Computed values

We ran RPBE on orthorhombic zinc monoantimonide in Pbca and found that its lattice parameter a is 6.363 Å, its b-axis lattice constant is 7.918 Å and its lattice parameter c is 8.324 Å. In experiments on it, a = 6.205, b = 7.746, c = 8.103 Å (orthorhombic ZnSb, 300 K, powder XRD, on the paper's own axes).
We ran vdW-DF-cx on potassium metasilicate in P2₁/c and found that its lattice parameter a is 6.270 Å, its b-axis lattice constant is 12.791 Å, its lattice parameter c is 15.736 Å and its β is 107.41 degrees.
When ilmenite nickel(II) titanate in R3̄ is calculated with optB88-vdW, the lattice parameter a is 5.047 Å and the lattice parameter c is 13.755 Å. As measured, it has a = 5.044, c = 13.819 Å (ilmenite).
When KBOC in R3m is calculated with r²SCAN, the lattice parameter a is 10.073 Å and the lattice parameter c is 8.860 Å. Experimentally, it has a = 10.075, c = 8.864 Å (296 K, diffraction).
When BiO₈Se₂V in P2₁/c is calculated with LAK, the lattice parameter a is 6.904 Å, the b-axis lattice constant is 7.181 Å, the lattice parameter c is 27.615 Å and the β is 90.24 degrees.
We ran B3LYP on cesium cadmium tin selenide (Cs₂CdSn₃Se₈) in P2₁2₁2₁ (remark: it relaxed far from the starting structure) and found that its lattice parameter a is 8.251 Å, its b-axis lattice constant is 14.694 Å and its lattice parameter c is 19.291 Å. Measurements on it find a = 7.934, b = 12.734, c = 18.539 Å (293 K, diffraction, on the paper's own axes).
When Th3P4-type Nd₃Te₄ is calculated with r2SCAN0, the lattice parameter a is 9.524 Å. As measured, it has a = 9.43 Å (Th3P4 type).
When BFeO₄Pb in Pnma is calculated with MS2, the lattice parameter a is 6.827 Å, the b-axis lattice constant is 5.851 Å and the lattice parameter c is 8.039 Å. Measurements on it find a = 6.984, b = 5.974, c = 8.345 Å (diffraction, on the paper's own axes).
We ran revPBE+D3 on orthorhombic lanthanum ferrite and found that its lattice parameter a is 5.613 Å, its b-axis lattice constant is 7.854 Å and its lattice parameter c is 5.536 Å. In experiments on LaFeO3 (Pnma), a = 5.562, b = 7.852, c = 5.554 Å (powder XRD, on the paper's own axes).
We ran HSE on rock-salt cesium fluoride in Fm3̄m and found that its lattice parameter a is 6.066 Å. Experimentally, CsF (Fm-3m) has a = 6.008 Å.
We ran RPBE on intermetallic ScAu₂ in I4/mmm and found that its lattice parameter a is 3.603 Å and its lattice parameter c is 8.904 Å. When it is measured, a = 3.508, c = 8.725 Å (MoSi2 type).
When Co2B in I4/mcm is calculated with BEEF-vdW, the lattice parameter a is 4.978 Å and the lattice parameter c is 4.287 Å. Experimentally, it has a = 5.016, c = 4.221 Å (C16 type).
We ran HSE on C15 Ni₂Sc and found that its lattice parameter a is 6.879 Å. Measurements on Ni2Sc (Fd-3m) find a = 6.926 Å (diffraction).
When dolerophanite (copper oxysulfate) is calculated with LAK, the lattice parameter a is 9.424 Å, the b-axis lattice constant is 6.381 Å, the lattice parameter c is 7.678 Å and the β is 122.36 degrees. When Cu2O(SO4) (C2/m) is measured, a = 9.355, b = 6.312, c = 7.628 Å (monoclinic dolerophanite, C2/m setting, x-ray diffraction, on the paper's own axes).
We ran GGA-PBE on Rb3Sb2Br9 in P-3m1 and found that its lattice parameter a is 8.024 Å and its lattice parameter c is 9.833 Å. Measurements on it find a = 7.939, c = 9.718 Å (diffraction).
We ran AM05 on β-potassium sulphate and found that its lattice parameter a is 7.545 Å, its b-axis lattice constant is 5.832 Å and its lattice parameter c is 10.199 Å. Measurements on it find a = 7.476, b = 5.763, c = 10.071 Å (diffraction, on the paper's own axes).